Computed values

Q: What does PET-MAD-S 1.6 (machine-learned potential) give for monoclinic W$_{4}$Ti (No. 12)?
A: The volume is 16 Å³/atom.

Task: estimate the r2SCAN result for K$_6$ZnSe$_4$ (P6$_3$mc).
Answer: volume 32 Å³/atom

Experiment gives WSe2 (P63/mmc) a volume of 20.15 Å³/atom (diffraction).
Q: What does PBE+D3(BJ) give for 2H-WSe$_{2}$?
A: The volume is 20 Å³/atom.

Task: estimate the PET-OMat-S (machine-learned potential) result for orthorhombic Ni$_{7}$PdCoFe$_{3}$ (No. 25) (+0.75% biaxial strain in the (001) plane).
Answer: volume 11 Å³/atom

As measured, unstrained HFeO2 (Pnma) has a volume of 8.63 Å³/atom (273 K, diffraction).
Q: What does SevenNet-0 (machine-learned potential) give for goethite (HFeO2) (Pnma) (+2% biaxial strain in the (010) plane)?
A: The volume is 9 Å³/atom.

Q: What does PET-OMAD-S (machine-learned potential) give for Ga2PSb (R3m)?
A: The volume is 24 Å³/atom.

Task: estimate the SevenNet-l3i5 (machine-learned potential) result for cubic GaMn$_{3}$ (No. 225) (remark: not the ground state).
Answer: volume 12 Å³/atom

Task: estimate the rev-vdW-DF2 result for orthorhombic ReNb$_{2}$WS$_{8}$ (No. 25) (-2% biaxial strain in the (001) plane).
Answer: volume 18 Å³/atom

Experimentally, RhSc (Pm-3m) has a volume of 16.45 Å³/atom (diffraction).
Task: estimate the LDA result for B2 RhSc (No. 221).
Answer: volume 16 Å³/atom

Task: estimate the PET-OMAD-S (machine-learned potential) result for rhombohedral Zn$_{4}$CdS$_{5}$ (No. 160).
Answer: volume 20 Å³/atom

Experimentally, unstrained Cu3AsS4 (Pmn21) has a volume of 18.46 Å³/atom (diffraction).
Task: estimate the PBE result for orthorhombic Cu$_{3}$AsS$_{4}$ (-1.6% biaxial strain in the (001) plane).
Answer: volume 18 Å³/atom

When MnLi2O2 (P-3m1) is measured, the volume is 9.38 Å³/atom (diffraction).
Task: estimate the vdW-DF result for 1T-MnLi$_{2}$O$_{2}$.
Answer: volume 10 Å³/atom

Q: What does BLYP+D3 give for Zn5C2Te (P-62m) (-3% biaxial strain in the (0001) plane)?
A: The volume is 16 Å³/atom.

Task: estimate the PBEsol result for Sn2GeSiO8 (Cmmm) (-2.4% uniaxial strain along [001]).
Answer: volume 10 Å³/atom

Task: estimate the EAM (force field) result for tetragonal Pd$_{6}$PtFe$_{7}$ (No. 123) (+1.5% biaxial strain in the (001) plane).
Answer: volume 13 Å³/atom

Q: What does rigid-ion Morse (force field) give for trigonal Zn$_{2}$MgO$_{3}$ (No. 156) (-3% biaxial strain in the (0001) plane)?
A: The volume is 11 Å³/atom.

Measurements on NbN (Fm-3m) find a volume of 10.47 Å³/atom (diffraction).
Task: estimate the PET-OMAD-S (machine-learned potential) result for rock salt NbN.
Answer: volume 10 Å³/atom

Task: estimate the r2SCAN result for BeGa2O4 (P21/m).
Answer: volume 11 Å³/atom

Measurements on RbCl (Fm-3m) find a volume of 35.60 Å³/atom (diffraction).
Task: estimate the MACE-MPA-0 (machine-learned potential) result for rock-salt RbCl (Fm-3m).
Answer: volume 37 Å³/atom

Task: estimate the PBE result for Mn2Cu9Bi3 (Amm2).
Answer: volume 16 Å³/atom

Task: estimate the r2SCAN result for cubic Ta$_{2}$LaCaO$_{6}$ (No. 225).
Answer: volume 13 Å³/atom

Experimentally, unstrained Ta2O5 (Pmmm) has a volume of 12.73 Å³/atom (diffraction).
Q: What does PBE give for orthorhombic Ta$_{2}$O$_{5}$ (No. 59) (-2.25% uniaxial strain along [010])?
A: The volume is 14 Å³/atom.

Task: estimate the PBE result for Li6O2ClBr (P4/mmm) (+1.2% uniaxial strain along [001]).
Answer: volume 12 Å³/atom

Task: estimate the MACE-MPA-0 (machine-learned potential) result for rhombohedral NiRuSi$_{4}$ (No. 166) (at 3 GPa).
Answer: volume 14 Å³/atom

Q: What does PET-OMat-S (machine-learned potential) give for InGaAl2P4 (Pm) (Pm order with 46% unlike pairs)?
A: The volume is 22 Å³/atom.

Q: What does LDA give for orthorhombic GaIn$_{3}$Y$_{2}$N$_{6}$ (No. 25) (at 4 GPa)?
A: The volume is 12 Å³/atom.

Task: estimate the PBEsol result for AlCr$_{2}$B$_{2}$ MAB phase (+0.5% biaxial strain in the (100) plane).
Answer: volume 9 Å³/atom

Task: estimate the SevenNet-0 (machine-learned potential) result for rhombohedral ZnMgO$_{2}$ (No. 166).
Answer: volume 10 Å³/atom

Q: What does PBE give for monoclinic NbTa$_{2}$C$_{3}$ (No. 12) (+2.4% uniaxial strain along [001])?
A: The volume is 11 Å³/atom.

Experimentally, WCuSr2O6 (I4/m) has a volume of 12.32 Å³/atom (diffraction).
Task: estimate the PBEsol result for cubic WCuSr$_{2}$O$_{6}$ (No. 225).
Answer: volume 12 Å³/atom

Q: What does SevenNet-0+D3(BJ) (machine-learned potential) give for GaAlN2 (P3m1) (P3m1 order with 38% unlike pairs)?
A: The volume is 11 Å³/atom.

Task: estimate the PET-OMat-S (machine-learned potential) result for cubic TlSn$_{3}$N (No. 221).
Answer: volume 23 Å³/atom